Computed values

InBSb2 (space group P3m1) by DFT-PBEsol => volume 25.3 Å³/atom
CdTeO4 (space group F-43m), at 1.5 gigapascals by SevenNet-l3i5 (machine-learned potential) => volume 31.9 Å³/atom
CoNiAl2 (space group P21), at 3 gigapascals by DFT-r2SCAN => volume 11.7 Å³/atom
SnAl4 (space group R-3m) by DFT-PBE => volume 19.3 Å³/atom
HfZr2CN2 (space group C2/m), biaxially strained by +1% in the (001) plane by PET-OMat-S (machine-learned potential) => volume 12.5 Å³/atom
ScAlO3 (space group R3c) by DFT-r2SCAN => volume 9.8 Å³/atom; vs measured: ScAlO3 (Pnma): volume 9.30 Å³/atom (diffraction)
W2MoO9 (space group Cmmm), biaxially strained by +3% in the (001) plane by DFT-PBEsol => volume 15.9 Å³/atom
Hf3S4Se2 (space group P-3m1) by rev-vdW-DF2 => volume 23.0 Å³/atom
Si3C2 (space group Cm), -0.8% uniaxial strain along [010] by DFT-PBE => volume 11.9 Å³/atom
PtS2 (space group P-3m1) by GFN1-xTB (tight binding) => volume 16.1 Å³/atom; vs measured: volume 18.26 Å³/atom (diffraction)
Se (space group P3121) by DFT (LDA) => volume 23.5 Å³/atom; vs measured: volume 27.10 Å³/atom (diffraction)
Li2PbMgP2O8 (space group P-3), -1.6% [11-20] uniaxial strain by DFT-PBE => volume 11.1 Å³/atom
SnMoS4 (space group Cm), +1.6% [010] uniaxial strain by DFT (LDA) => volume 19.1 Å³/atom
TiSnS4 (space group P-3m1) by r2SCAN+rVV10 => volume 21.2 Å³/atom
LaRe2SiC (space group Cmcm) by DFT-PBEsol => volume 16.2 Å³/atom
AlB7Sb8 (space group Pmm2) by r2SCAN+D3(BJ) => volume 24.2 Å³/atom
InGaZnO4 (space group R3m), -0.5% [0001] uniaxial strain by DFT-PBEsol => volume 11.7 Å³/atom
SnSiO4 (space group Cmmm), biaxially strained by +1% in the (001) plane by CHGNet 0.3.0 (machine-learned potential) => volume 10.3 Å³/atom
SrTiO3 (space group P4mm) by PET-OMAD-S (machine-learned potential) => volume 11.8 Å³/atom; vs measured: SrTiO3 (Pm-3m): volume 11.91 Å³/atom (diffraction)
La4Y2O9 (space group C2/m), biaxially strained by +1.6% in the (001) plane by DFT (LDA) => volume 15.0 Å³/atom
BaZrO2F2 (space group R3m) by SevenNet-0 (machine-learned potential) => volume 15.2 Å³/atom
KHfPBr2 (space group P-6m2) by PET-MAD-S 1.6 (machine-learned potential) => volume 30.8 Å³/atom
AlGaMgO4 (space group R3m) by PET-OMat-S (machine-learned potential) => volume 10.6 Å³/atom
Ca2NF (space group P-3m1) by DFT (LDA) => volume 14.6 Å³/atom
InN, +2.4% [0001] uniaxial strain by GFN1-xTB (tight binding) => volume 17.6 Å³/atom; vs measured: unstrained InN (P63mc): volume 15.39 Å³/atom (diffraction)
CoNi3Ge2Si2 (space group Pm) by DFT-PBE => volume 12.8 Å³/atom
Nb2W3C2N3 (space group P-6m2), biaxially strained by +2% in the (0001) plane by MACE-MPA-0 (machine-learned potential) => volume 10.7 Å³/atom
GaAlBi2 (space group P3m1) by DFT-PBEsol => volume 31.9 Å³/atom
W2Se3Te (space group P-3m1) by PBE+D3(BJ) => volume 20.9 Å³/atom
MoP2 (space group P63/mmc) by PET-OMAD-S (machine-learned potential) => volume 15.9 Å³/atom
Hf5NbN6 (space group C2/m) by DFT-r2SCAN => volume 11.4 Å³/atom
rock-salt SnSe (space group Fm-3m) by DFT (LDA) => volume 25.6 Å³/atom; vs measured: volume 27.27 Å³/atom (diffraction)